Calculated properties

compound & symmetry & functional & result & measured \\
\hline
Bi7O5F11 & C2, No. 5 & PBE & average volume per atom 16 Å3/atom & volume = 14.85 Å³/atom (293 K, diffraction) \\
chalcopyrite AgFeSe2 & I-42d & r2SCANh & local spin moment on Fe 3.64 μ_B & - \\